First-principles data

We ran HSE06 on Pr3TbO6 (R-3, No. 148) (remark: 4f levels left out) and found that its calculated direct gap Eg^dir is 5.37 eV. When α-molybdenum trioxide is calculated with r²SCAN+D4, the volume per atom is 13 Å³ per atom. Experimentally, it has a volume of 12.68 Å³/atom (diffraction). When Ni2CuB (Cmcm, No. 63) (spin-orbit: if heavy) is calculated with phonons alone in r²SCAN, at 300 K, the resistivity due to electron-phonon scattering at 300 K is 10.98 μΩ cm and the r2SCAN electron mean free path at 300 K, including any spin-orbit correction is 8.1 nm. We ran r2SCAN on TiAlGe (Cmcm, No. 63) and found that its density is 5.20 g cm⁻³, its energy relative to competing phases is 46 meV per atom, its cohesion energy is 4.50 eV per atom and its density of states at the Fermi level is 0.39 per eV per atom. When As2OS2 (P-1, No. 2) is calculated with r²SCAN+rVV10, the G is 15 GPa and the Young's modulus E is 36 GPa. When TiPt5P (P4/mmm, No. 123) is calculated with r2SCAN (remark: the magnetic order is undecided), the maximum local magnetic moment is 0.26 μB, the μ0M is 0.03 T, the Fermi-level spin polarization magnitude is 20 % and the E(lowest non-FM order) − E(FM) is -3 meV per magnetic atom. We ran Boltzmann equation in r²SCAN+rVV10 on chalcopyrite silver indium telluride and found that its relative coherence contribution to the lattice thermal conductivity at 300 K (BTE, r2SCAN) is 5.81 %, its r2SCAN+rVV10 anisotropy ratio (max/min) of the lattice thermal conductivity at 300 K is 1.09, its κ_lat along the lowest-conductivity axis (T = 300 K, r2SCAN+rVV10) is 1.54 W/(m K), its average frequency-normalised phonon broadening at 300 K from r2SCAN including dispersion interactions is 5.0 % and its BTE-calculated mean phonon thermal conductivity κph at 300 K using the r²SCAN functional is 1.58 W/(m K). In the lab, AgInTe2 (I-42d) shows a thermal conductivity of 2.05 W/(m K) (polycrystal, 295 K, laser flash). When CuCd2GaTe4 (I-42m, No. 121) is calculated with Boltzmann equation in the hybrid HSE06, the relative weight of the Wigner coherence term in κ_lat at 300 K (BTE with the HSE06 hybrid functional) is 2.22 %, the max-to-min anisotropy ratio of the phonon thermal conductivity at 300 K from HSE06 BTE calculations is 1.02, the min. principal κL (300 K, BTE, HSE06) is 4.19 W/(m K), the HSE06-BTE average phonon linewidth normalized by frequency at 300 K is 1.67 % and the directionally averaged HSE06 κL at 300 K is 4.22 W/(m K).